tetragonal Al$_{2}$NP (P-4m2, tetragonal) by DFT-PBE -> E$_{form}$ -0.71 eV per atom
GaAlNAs (R3m), +0.75% biaxial strain in the (0001) plane by DFT-PBEsol -> N(E) within ~0.2 eV of E$_{F}$ 0.141 states/eV per atom, energy relative to the unstrained structure 1.043 meV atom⁻¹, average in-plane normal stress (+ tensile, − compressive) 1.329 GPa
O3-NaCoO2 (R-3m) by DFT-PBEsol -> polycrystalline shear modulus in the Voigt-Reuss-Hill approximation 93.21 GPa, Young's modulus E in the Hill approximation 232.3 GPa, C11 334.7 GPa, C12 94.42 GPa, C13 78.16 GPa
monoclinic AgCuF$_{4}$ (P2$_{1}$/c, monoclinic) by PBE+D3(BJ) -> mean atomic volume 13.2 Å3/atom
tetragonal Si$_{5}$C$_{3}$Ge$_{2}$ (I-4m2, tetragonal) by DFT (LDA) -> N(E) within ~0.2 eV of E$_{F}$ 0.219 states/eV per atom
tetragonal HfVO$_{4}$ (P4/mmm, tetragonal) by CHGNet 0.3.0 (machine-learned potential) -> mean atomic volume 10.1 Å3/atom
trigonal Mo$_{4}$Se$_{3}$Te$_{5}$ (P3m1, trigonal), shear strain of +3.38% between the [1-100] and [0001] directions by rev-vdW-DF2 (remark: doubtful: the gap is so narrow that the bands may be crossed or inverted) -> calculated lowest direct band-gap energy E$_{dir}$ 0.841 eV
tetragonal SrCoSi$_{2}$ (I4/mmm, tetragonal), at p = 4 GPa by LAK -> calculated band gap 0.00 eV
tetragonal In$_{2}$GaPSb$_{2}$ (I-4m2, tetragonal), +1% strain applied along the [001] axis by DFT-PBEsol -> mean atomic volume 29.5 Å3/atom
monoclinic Zr$_{3}$CN$_{2}$ (C2/m, monoclinic) by DFT-PBE -> lattice parameter a 17.01 Å, cell length b 3.278 Å, unit-cell edge length c 5.683 Å, density ρ 6.973 g/cc, mean distance to the closest neighbouring atom 2.302 Å, β angle of the conventional unit cell 109.4 degrees
monoclinic AlNbO$_{4}$ (aluminum niobate) (P2$_{1}$/c, monoclinic), at p = 9 GPa by HSE06@PBE -> calculated band gap 3.57 eV
PbCl$_{2}$ (lead chloride), ultrathin sheet, isotropic in-plane strain of +3% by DFT-HSE06 -> ionization potential 7.86 eV
TiMoSe$_{4}$, ultrathin sheet by DFT-HSE06 (remark: doubtful: this k-mesh is coarse for a metal) -> WF 5.86 eV
rhombohedral Hf$_{3}$VWC$_{5}$ (R3m, rhombohedral) by SCAN -> N(E) within ~0.2 eV of E$_{F}$ 0.311 states/eV per atom
fcc cobalt by DFT-PBE -> mean atomic volume 10.9 Å3/atom [experimental value: volume = 11.17 Å³/atom (diffraction)]
rhombohedral CsNbO$_{3}$ (cesium niobate) (R3m, rhombohedral) by MACE-MPA-0 (machine-learned potential) -> lowest ω$_{opt}$(Γ) (< 0 if imaginary) 144.4 cm-1
orthorhombic Ge$_{2}$Si$_{3}$ (Imm2, orthorhombic) by DFT-PBEsol -> calculated band gap 0.29 eV
rhombohedral LiAgCl$_{2}$ (R-3m, rhombohedral) by PW91 (remark: doubtful) -> directional harmonic mean hole mass ⟨1/m$_{h}$*⟩⁻¹ 2.046 m0
WMoS2Se2 (Pm) by HSE06@PBE -> calculated band gap 1.21 eV [experimental value: WMoS2Se2 (alloy, P63/mmc): optical gap = 1.74 eV (nanostructure, UV-Vis absorbance)]
YBCO (YBa2Cu3O7) by DFT-PBEsol (remark: doubtful) -> N(E) within ~0.4 eV of E$_{F}$ 0.331 states/eV per atom
CsCl-type iron monoaluminide, (001) biaxial strain, ε = +2.4% by DFT (LDA) -> net spin moment 0.36 μB/atom
AlB2-type HfB2 (P6/mmm) by PET-OMAD-S (machine-learned potential) -> polycrystalline shear modulus in the Voigt-Reuss-Hill approximation 207.8 GPa, Young's modulus E in the Hill approximation 477.1 GPa, C11 538.1 GPa, C12 47.71 GPa, C13 127.1 GPa, C33 364.3 GPa [experimental value: shear modulus = 228 GPa, Young's modulus = 500 GPa (AlB2 type)]
orthorhombic ZrGeO$_{4}$ (zirconium germanate) (Cmmm, orthorhombic) by DFT-PBE -> mean atomic volume 11.6 Å3/atom [experimental value: ZrGeO4 (I41/a): volume = 10.41 Å³/atom (diffraction)]
Heusler Co$_{2}$FeSi by SevenNet-l3i5 (machine-learned potential) -> E$_{form}$ -0.40 eV per atom [experimental value: formation enthalpy = -154 kJ/mol (powder, 298 K, high-temperature direct synthesis calorimetry)]